First-principles data

As measured, ZnTa2O6 (Pbcn) has a volume of 11.32 Å³/atom (diffraction). DFT (r2SCAN) predicts that ZnTa2O6 (P42/mnm) has a mean atomic volume of 11.5 Å^3/atom. DFT-PBEsol predicts that monoclinic Pb4Sn2S2TeSe3 (Cm) has a mean atomic volume of 27.5 Å^3/atom. DFT (r2SCAN) predicts that monoclinic Ca2MgTl4Al2 (C2/m) has a mean Ca–neighbor distance (14 nearest neighbors) of 3.452 Å and a mean Mg–neighbor distance (14 nearest neighbors) of 3.379 Å. DFT-PBEsol gives trigonal HfWSi2C4 (P3m1) an average DOS within approximately ±0.4 eV of the Fermi level of 0.278 states/eV per atom. DFT (r2SCAN) gives monoclinic RhCu5 (010) (C2/m) (3.6 Å film) an average distance from each atom to its closest neighbor of 2.468 Å, a film thickness (nucleus to nucleus) of 1.772 Å and a shortest interatomic distance of 2.461 Å. vdW-DF3-opt2 gives a sheet of LiZnCl3 (Cmc21) (3 layers) a m_e* of 0.43 m0. hybrid DFT (HSE06) gives a neutral Se vacancy (site 4 of 5) in Sn4PtSe10 (P-3m1) (45-atom cell, from the pure elements) (remark: doubtful: it includes the strain energy of another functional's geometry) a formation energy of 2.10 eV. hybrid DFT (HSE06) gives orthorhombic LaScAs2Te2 (Pmn21) a calculated band gap of 0.57 eV. hybrid DFT (HSE06) predicts that the (100) surface of TiHf2NbO8 (Cmmm) (10.1 Å film) has an ionization potential of 5.25 eV. DFT-PBEsol gives η-AuSn4 (010) (Ccce) (5.9 Å film) a surface energy per unit area of 0.42 J/m². DFT-PBEsol gives Sr2Pb4Te3Se3 (C2/m) a m_e* of 0.17 m0. hybrid DFT (HSE06) gives silver substituting for tin (3-fold site) in trigonal Sn2Ge4SeTe5 (P3m1) (1 in 6) (remark: doubtful: it includes the strain energy of another functional's geometry) an energy of substitution of 0.56 eV. HISS gives Cu2SnS3 (Fdd2) a calculated direct band gap of 0.973 eV. Experimentally, MnBr2 (P-3m1) has a band gap of 4.4 eV (film, 1 layer, 1.7 K, scanning tunnelling spectroscopy). EV93 predicts that a 2D sheet of hexagonal manganese(II) bromide (MnBr2) (P63mc) (2 layers) has a calculated band gap of 1.91 eV. DFT (r2SCAN) predicts that rhombohedral Mg4Pd3Au (R-3m) has an average DOS within approximately ±0.2 eV of the Fermi level of 0.320 states/eV per atom. DFT (LDA) predicts that monoclinic Li5NbO5 (C2/c) has a calculated largest gap near E_F of 3.901 eV and a calculated HOMO-LUMO gap of 3.901 eV.